Simulation summary

Compound; Symmetry; Case; lab value; Theory; Remark; Result
InGa2AlSb4; Pmm2; Ge substituting for Sb (next to 2 Ga and 2 In), 12.5% Ge; -; GGA-PBEsol; -; calculated gap between filled and empty levels 0.000 eV
Sn4S3Se; Pm; 2D sheet, thickness 1 layer; SnS0.75Se0.25 (alloy, orthorhombic, Pnma): smallest direct gap = 1.2 eV (film, UV-Vis transmission); HSE06@PBE; -; calculated smallest direct gap 1.561 eV
Hf2ZrSnO8; Fmm2; -; -; r²SCAN; -; "lattice constant a 7.160 Å; lattice constant b 7.160 Å; lattice constant c 10.49 Å"
SnSi; Pmma; (100) surface plane, H-terminated 8.6 Å slab; -; LDA; doubtful; work function 4.05 eV
W2CoNi; Pmmm; (110) surface plane, film thickness 8.6 Å; -; GGA-PBEsol; -; surface energy 2.99 J/m2
GeSi5; P3m1; neutral point defect v_Si (site 4 of 5), supercell size: 24 atoms; -; GGA-PBEsol; -; "mean outward shift of the defect site's first shell of neighbours -0.219 Å; largest shift of a host atom 0.513 Å"
In2SeS; P-3m1; 2D sheet, 2 ML; -; MACE-MPA-0+D3(BJ) (machine-learned potential); -; cleavage energy 0.28 J/m2
α-tungsten disilicide; -; point defect Sn_Si, biaxial ε∥ = +2% on (001), 25% Sn; -; AM05; -; density of states within about 0.4 eV of the Fermi level 0.176 states/eV per atom